DFT results

[r2SCAN] Co1 Mn1 Ti2 [Fm-3m], spin-unpolarized: cell volume per atom = 12.8 A^3/atom
[r²SCAN+rVV10] holmium oxychloride [P4/nmm]: cell volume per atom = 16.2 A^3/atom [experimental value: volume 16.68 Å³/atom (diffraction)]
[r2SCAN] K2 O12 P4 Pb1 [I4/mcm], spin-unpolarized: cell volume per atom = 14.4 A^3/atom
[r2SCAN] La2 Ni14 Si3 [R-3m]: cell volume per atom = 12.6 A^3/atom
[r2SCAN] Ho2SeS2 [C2]: cell volume per atom = 25.9 A^3/atom
[r²SCAN+U] Al3 O8 V3 [R-3m]: cell volume per atom = 9.8 A^3/atom
[r²SCAN+U] Fe8 Ge3 O16 [P1]: cell volume per atom = 10.9 A^3/atom
[HSE06] BCN [P3m1]: cell volume per atom = 5.8 A^3/atom
[r2SCAN] Li1 Nd1 O2 [Pmmn]: cell volume per atom = 12.5 A^3/atom
[r2SCAN] double perovskite Ba₂LuSbO₆, spin-unpolarized: cell volume per atom = 14.6 A^3/atom
[HSE06] Ag1 Br2 Cs1 [P4/nmm]: cell volume per atom = 37.1 A^3/atom [experimental value: Ag1 Br2 Cs1 (Cmcm): volume 33.86 Å³/atom (diffraction)]
[r²SCAN+rVV10] Fe1 I1 Se1 [I2₁2₁2₁]: cell volume per atom = 30.6 A^3/atom
[r2SCAN] GdYAu [Pnma]: cell volume per atom = 26.8 A^3/atom
[r2SCAN] Mo3Si2O13 [P1]: cell volume per atom = 14.2 A^3/atom
[r²SCAN+rVV10] KInI2 [R-3m]: cell volume per atom = 42.4 A^3/atom
[r2SCAN] YRh3In2 [P-3m1]: cell volume per atom = 17.5 A^3/atom